DFT results

crystal	space group	case	functional	result	experiment
trirutile lithium hexafluorogermanate	-	(100)-oriented surface, 9.2 Å thick film	r2SCAN	ionisation energy 8.30 eV	-
ordered Mg₀.₅Zn₁.₅LaIn₂	P4̄m2, No. 115	neutral antisite In on the Zn sublattice (InZn) (4-fold site), calculated in a cell of 30 atoms	r2SCAN	density of states N(E) averaged over approximately E_F ± 0.4 eV 0.306 states/eV per atom	-
Sc2Te3	R-3c	-	HSE06	mean atomic volume 30.3 Å3/atom	Sc2Te3 (Fddd): volume = 29.41 Å³/atom (298 K, diffraction)
InAl5P4Sb2	P3m1	neutral In-on-P antisite (site 4 of 4), 48-atom cell, from the pure elements	r2SCAN	formation energy E_f 3.26 eV	-